DFT results

compound; symmetry; case; functional; remark; result; observed
AlGaO3; R3c; neutral Al vacancy, 40-atom cell; PBE; -; "computed widest gap near the Fermi level 3.604 eV; computed gap between filled and empty levels 0.000 eV"; AlGaO3 (alloy, R-3c): band gap 6.45 eV (film, XPS energy-loss onset)
HfSiC2; P3m1; -; r2SCAN; -; "lattice constant a 3.320 Å; lattice constant c 10.96 Å"; -
RuWN2; P3m1; neutral vacant nitrogen site (VN) (next to 1 Ru and 3 W), 36 atoms per supercell; PBE; -; "mean outward shift of the defect site's first shell of neighbours -0.095 Å; largest shift of a host atom 0.172 Å"; -
ordered ZrGe0.5Si0.5O4; I-4; neutral silicon self-interstitial (Si_i), 24 atoms per supercell; r2SCAN+rVV10; -; "computed widest gap near the Fermi level 1.565 eV; computed gap between filled and empty levels 1.565 eV"; -
C15 KBi2; -; cesium-on-potassium substitution (CsK), sublattice concentration 1/8; PBEsol; -; substitution energy -0.04 eV; -
WSSe; Imm2; -; LDA; -; computed band gap 0.82 eV; WSSe (P3m1): optical gap 1.9 eV (film, 1 layer, 0 K, photoluminescence)
phenacite-type Ge3N4; -; -; TPSS; doubtful: it includes the strain energy of another functional's geometry; formation energy 0.03 eV per atom; Ge3N4 (phase not stated): formation enthalpy -65.3 kJ/mol (298 K)
ordered Sn1.5Ge0.5C; P3m1; -; PBEsol; -; density of states within about 0.2 eV of the Fermi level 0.233 states/eV per atom; -
Cd2ZnSeTe2(0 1 0); Imm2; thickness t = 8.8 Å; r2SCAN; -; surface energy 0.30 J/m²; -
MoPt(0 0 1); Pmma; thickness t = 19.7 Å; PBEsol; -; surface energy 2.51 J/m²; -
In2NAs; R3m; -; PBEsol; -; "lattice constant a 3.858 Å; lattice constant c 19.77 Å"; -
zinc-blende CdS(1 1 0); F-43m; thickness t = 10.5 Å; PBE; -; electron affinity 4.42 eV; CdS (P63mc): electron affinity 4.5 eV (n-type)
hcp Zn; P63/mmc; (0001) surface, 11.6 Å film; PBEsol; -; computed band gap 0.00 eV; bulk Zn (P63/mmc): band gap 0 eV (a metal, no gap)
TiN(0 0 1); -; thickness t = 10.6 Å; PBE; -; surface energy 1.26 J/m²; -
Zn8La4C4AsP3; I4mm; -; MACE-MPA-0 (machine-learned potential); -; volume 18.5 Å³ per atom; -
KO4I(0 0 1); I41/a; thickness t = 13.0 Å; LDA; -; computed band gap 2.55 eV; -